According to MACE-MPA-0 (machine-learned potential), Ge$_4$S$_7$Se (space group #160) has a modulus of rigidity (Hill average) of 30.71 GPa, a VRH Young's modulus of 78.68 GPa, an elastic constant C$_{11}$ of 104.4 GPa, an elastic constant C$_{12}$ of 37.54 GPa, an elastic constant C$_{13}$ of 33.78 GPa and an elastic constant C$_{33}$ of 120.4 GPa. At the PET-OMat-S (machine-learned potential) level, AgAuS (silver gold sulfide) (space group #70) ((001) plane strained biaxially by +1.2%) shows an E(ε) − E(0) of 0.229 meV/atom and an average in-plane stress (σ$_{xx}$ + σ$_{yy}$)/2 (tensile > 0) of 0.144 GPa. At the PBE level, Ge3Si3N8 (space group R3) shows an atomic volume of 10.7 Å³ per atom. At the PBE level, LaLuO$_2$S (space group #156) ((0001) plane strained biaxially by +1.5%) shows a calculated E$_g$^dir of 2.712 eV. According to SevenNet-0 (machine-learned potential), In$_5$P$_3$As$_2$ (space group #160) has an atomic volume of 27.6 Å³ per atom. At the r2SCAN+rVV10 level, Mo$_2$RhCoAl$_4$ intermetallic (space group #166) (at 12 GPa) shows a near-Fermi-level density of states (DOS, window half-width ≈ 0.2 eV) of 0.901 states/eV per atom and a maximum local spin moment of 1.314 μ_B. According to GLLB-SC, Sb$_2$Te$_2$ClI (space group #156) has a hole effective mass m$_h$* harmonically averaged over directions of 0.673 m_0. In experiments on PtFe (P4/mmm), the volume is 13.70 Å³/atom (diffraction). At the PBEsol level, L10 PtFe (space group #123) shows an atomic volume of 13.7 Å³ per atom. At the PBE level, spinel CdFe$_2$O$_4$ (space group #227) (remark: not the ground state) shows an atomic volume of 12.2 Å³ per atom. According to PBE, WPb$_2$ intermetallic (space group #180) (at 1.5 GPa) has an atomic volume of 22.4 Å³ per atom. At the LDA level, RuIr intermetallic (space group #221) (remark: doubtful) shows an atomic volume of 14.0 Å³ per atom. According to rev-vdW-DF2, Ga$_2$PCl (space group #187) has a formation energy of -0.32 eV/atom. According to PBE, In$_2$GaSb$_3$ (indium gallium antimonide) (space group #156) (remark: doubtful: it includes the strain energy of another functional's geometry) has a formation energy of -0.11 eV/atom. According to r²SCAN, HfTi3O8 (space group I4/mmm) has a formation energy of -3.19 eV/atom. According to PBE, Hf$_3$Pd$_2$Si$_3$ (hafnium palladium silicide) (space group #63) has an atomic volume of 16.6 Å³ per atom. According to PET-OMat-S (machine-learned potential), Ba$_2$MnMoSe$_6$ (barium manganese molybdenum selenide) (space group #87) (remark: not the ground state; without LO-TO splitting) has a top zone-centre optical mode of 211 cm⁻¹. At the PBEsol level, MnPtAgGe (manganese platinum silver germanide) (space group #216) shows a magnetization M of 1.02 μB per atom. According to PBEsol, TlAlTe$_2$ (thallium aluminum telluride) (space group #140) has a formation energy of -0.41 eV/atom. According to GLLB-SC, beta-BeO has an average electron effective mass of 0.59 m_0. Measurements on CoFe (Pm-3m) find a volume of 11.66 Å³/atom (diffraction). According to PBEsol, alpha′-CoFe has an atomic volume of 11.1 Å³ per atom. As measured, ScSe (Fm-3m) has a volume of 20.09 Å³/atom (diffraction). According to PET-OMat-S (machine-learned potential), rock-salt ScSe (space group Fm-3m) has an atomic volume of 20.6 Å³ per atom. According to r2SCAN+SOC, In$_4$P$_2$AsSb (space group #160) has an elastic constant C$_{44}$ of 24.71 GPa, a Poisson's ratio (Voigt–Reuss–Hill average) of 0.289, a H$_V$ (empirical estimate) of 4.227 GPa, a longitudinal wave speed c$_L$ in a polycrystal of 4.262 km s⁻¹, a transverse elastic wave velocity in the polycrystal of 2.321 km s⁻¹ and a Debye temperature from elastic constants of 251.8 K. According to PBEsol, CoNi$_5$O$_6$ (cobalt nickel oxide) (space group #164) ((0001) plane strained biaxially by +2.4%) has an atomic volume of 8.9 Å³ per atom. According to PET-MAD-S 1.6 (machine-learned potential), V2H (space group I41/amd) (+2% biaxial strain in the (100) plane) has an E(ε) − E(0) of 7.536 meV/atom and an average in-plane stress (σ$_{xx}$ + σ$_{yy}$)/2 (tensile > 0) of 6.139 GPa. At the PBEsol level, IrRhCo$_2$ intermetallic (space group #8) (-1% uniaxial strain parallel to [010]) shows a near-Fermi-level density of states (DOS, window half-width ≈ 0.2 eV) of 1.442 states/eV per atom, an average Fermi velocity of 3.072 10⁵ m/s, a spin polarisation of the electronic states near the Fermi level of -1.62 %, a maximum local spin moment of 1.142 μ_B, an E(ε) − E(0) of 1.723 meV/atom and a uniaxial normal stress (compression negative) of -4.417 GPa. According to r²SCAN, Ga$_4$As$_2$N$_3$Sb$_3$ (space group #8) has a mass density of 5.668 g/cm³, an average nearest-neighbor distance of 2.156 Å, a lattice parameter a of 19.38 Å, a unit-cell parameter b of 3.116 Å, a c-axis lattice parameter of 8.178 Å and an angle β between the conventional lattice vectors a and c of 97.36 deg. At the PBEsol level, Li3Au (space group Fm-3m) shows an elastic constant C$_{44}$ of 28.86 GPa and a Poisson's ratio (Voigt–Reuss–Hill average) of 0.367. At the PBE level, Cd$_5$S$_3$SeTe (space group #44) (at 6 GPa) shows an atomic volume of 25.9 Å³ per atom. According to SCAN, CuCdO$_2$ (copper cadmium oxide) (space group #129) has a near-Fermi-level density of states (DOS, window half-width ≈ 0.4 eV) of 0.401 states/eV per atom. At the MACE-MPA-0 (machine-learned potential) level, TaNb$_2$N$_3$ (tantalum niobium nitride) (space group #38) shows an atomic volume of 10.9 Å³ per atom. According to PBEsol, LiBiO$_3$ (lithium bismuth oxide) (space group #148) has a bulk modulus B of 66 GPa. According to PBE+D3(BJ), Mg$_2$Zn$_3$O$_5$ (magnesium zinc oxide) (space group #160) (remark: doubtful: it includes the strain energy of another functional's geometry) has a formation energy of -1.95 eV/atom.